Calculated properties

1. stannic oxide (SnO$_2$) in P3$_2$21, (0001) slab, 8.5 Å thick film: DFT (LDA) ionization potential (IP) 7.69 eV; vs expt.: SnO2 (rutile, P42/mnm): ionisation energy = 8.5 eV
2. hcp ruthenium metal: DFT-PBEsol electronic DOS in a window of about ±0.2 eV centered on the Fermi energy 0.816 states/eV per atom, average Fermi velocity 6.461 10⁵ m/s
3. Zr$_3$CN$_2$ in P-3m1: DFT-PBEsol lattice constant a 3.253 Å, cell length c 7.936 Å
4. YInZn2Si2N6 in P1: DFT-PBEsol (remark: doubtful) orientationally averaged effective hole mass (harmonic average) 1.413 m0
5. (001) C11b niobium disilicide surface, 8.2 Å thick film: DFT-PBE E$_{vac}$ − E$_F$ 4.15 eV; vs expt.: NbSi2 (P6222): work function = 4.19 eV (298 K)
6. NiPdCo$_2$ in R-3m: MACE-MPA-0 (machine-learned potential) (remark: without LO-TO splitting) ω$_{max}$(Γ) 242 cm⁻¹
7. Si$_3$H, sheet, Cl substitution at the outermost H sites: WC EA 4.84 eV
8. VTiNbTaO$_8$ in Cm: DFT (LDA) total magnetic moment per atom 0.20 Bohr magnetons per atom
9. LiMnNbO4 in P4322: PBE+U maximum atom-resolved spin moment 4.631 μB
10. ZnNiLaSi in Cmmm: DFT-r2SCAN electronic DOS in a window of about ±0.2 eV centered on the Fermi energy 0.724 states/eV per atom
11. SnO in Pmn21, sheet, 1 layer: DFT-r2SCAN (remark: doubtful: it includes the strain energy of another functional's geometry) ΔH$_f$ -1.31 eV atom⁻¹
12. tetragonal FeTe in P4/nmm, sheet, 4 layers: PBE+D3(BJ) electronic DOS in a window of about ±0.2 eV centered on the Fermi energy 0.625 states/eV per atom, DOS spin polarization near E$_F$ 22.27 %, maximum atom-resolved spin moment 1.983 μB
13. Ge$_{11}$Si in P1, neutral Si-on-Ge antisite ($\mathrm{Si_{Ge}}$) (site 3 of 11), 36-site supercell, μ_Si at the Si-rich limit: PET-OMAD-S (machine-learned potential) defect formation enthalpy ΔH$_f$ 0.03 eV
14. (100) TiAsTe surface in Immm, 5.3 Å thick film: DFT-PBEsol E$_{vac}$ − E$_F$ 4.26 eV
15. (001) Ni$_2$Pt surface in Immm, 11.6 Å thick film: DFT-r2SCAN (remark: doubtful: it includes the strain energy of another functional's geometry) specific surface energy 2.21 J/m^2
16. ordered SnS$_{1.5}$Se$_{0.5}$ in Pmn2$_1$: PBE+D3(BJ) lattice constant a 3.712 Å, lattice parameter b 6.419 Å, cell length c 11.75 Å, D$_{calc}$ 4.895 g/cm³, mean nearest-neighbour distance 2.607 Å, average interlayer spacing 5.875 Å